| compound | space group | method | remark | result | lab value |
|---|---|---|---|---|---|
| ZrCuCsTe₃ | Cmcm, orthorhombic | DFT-PBE | - | net moment 0.0 μB/atom | - |
| PbNiF6 | R-3 | DFT-PBE | - | energy of formation -1.8 eV/atom | - |
| Zn₄NaAs₃ | R3̄m, rhombohedral | r2SCAN+rVV10 | - | shear modulus 31 GPa; Young's modulus 77 GPa | - |
| AuLiB₂S₅ | C222₁, orthorhombic | DFT-r2SCAN | - | theoretical least direct gap 2.45 eV | - |
| tungsten aluminum boride | Cmcm, orthorhombic | DFT-PBE | - | bulk modulus 229 GPa | - |
| LiNi2FeO4 | P4/mmm | r2SCAN+U | - | largest atomic moment 3.96 μB; magnetisation 0.00 T; lead of parallel spins over the best other order -156 meV per magnetic atom | - |
| NiRb₂Cl₆ | Fm3̄m, cubic | DFT-r2SCAN | - | density 3.10 g/cm³; energy above competing phases -4 meV/atom; cohesive energy 2.97 eV/atom | - |
| CuYbGe | P6₃/mmc, hexagonal | DFT-r2SCAN | - | volume 19 Å³/atom | CuYbGe (P63mc): volume = 18.04 Å³/atom (diffraction) |
| ZrHfI₆ | Pmn2₁, orthorhombic | DFT-HSE06 | - | theoretical least direct gap 0.92 eV | - |
| beta-antimony tribromide | - | r2SCAN+D4 | - | energy of formation -0.7 eV/atom | SbBr3 (P212121): formation enthalpy = -260 kJ/mol (298 K) |
| lithium bifluoride | R3̄m, rhombohedral | DFT-HSE06 | - | theoretical least direct gap 10.72 eV | - |
| Ta₂BaNaO₆ | Fm3̄m, cubic | DFT-r2SCAN | - | bulk modulus 205 GPa | - |
| Y3ScH4 | P-43m | DFT-r2SCAN | - | density 3.95 g/cm³; cohesive energy 3.68 eV/atom; states at Fermi level 0.581 per eV per atom | - |
| ScPd2Ga | Fm-3m | DFT-PBE | - | volume 16 Å³/atom | volume = 15.97 Å³/atom (diffraction) |
| V2H | C2/m | DFT-PBE | - | volume 10 Å³/atom | - |
| TiFe₂S₄ | I4̄2m, tetragonal | DFT-r2SCAN | - | largest atomic moment 3.15 μB; magnetisation 0.00 T; lead of parallel spins over the best other order -154 meV per magnetic atom | - |
| NdLaAsTe | P2₁/m, monoclinic | DFT-PBE | - | density 6.54 g/cm³; states at Fermi level 0.45 per eV per atom | - |
| CuSm₃SiS₇ | P6₃, hexagonal | r2SCANh | 4f levels left out | theoretical band gap 2.5 eV | - |
| Rb2NaTmCl6 | Fm-3m | r2SCAN0 | - | volume 29 Å³/atom | Rb2NaTmCl6 (P4/nbm): volume = 29.38 Å³/atom (diffraction) |
| O3-cobalt dioxide | - | r2SCAN linear response | - | magnon bandwidth by linear response 109 meV; Curie-Weiss temperature by linear response -116 K | - |
| LuSBr | P4/nmm | DFT-HSE06 | - | theoretical least direct gap 0.98 eV | - |
| Be₅Sc₄Si₃ | Pmm2, orthorhombic | DFT-PBE | - | net moment 0.0 μB/atom | - |
| CoBa₄O₅ | P4/nmm, tetragonal | r2SCAN+U | - | volume 19 Å³/atom | - |
| MnLa₄ | P3̄m1, trigonal | DFT-PBE | - | energy of formation 0.2 eV/atom | - |